First-principles data

Formula; Space group; Case; experiment; Functional; Result
ZnCN₂; No. 166; -; ZnCN2 (I-42d): band gap = 4.32 eV (indirect gap); HSE06 hybrid DFT; theoretical bandgap 3.40 eV
HgZnS₂; No. 8; -; -; DFT (PBEsol); effective mass of electrons 0.07 m₀
CsRbKCu₃AsP; No. 160; 2/2 SL; -; r2SCAN meta-GGA; mh* (harmonic average over directions) 1.433 m₀
TiMo; No. 51; 2/2 SL; -; r2SCAN meta-GGA; volume 16.2 Å^3/atom
CeCoSiH; P4/nmm; -; -; DFT (PBEsol); volume 13.8 Å^3/atom
Nb3Te; Pm-3n; -; -; N12; E_form -0.31 eV/atom
L10 CoNi; No. 123; 1/1 SL; -; HSEsol; theoretical bandgap 0.00 eV
MgZnSbN₃; No. 8; 1/1 SL; -; r2SCAN meta-GGA; effective mass of electrons 0.15 m₀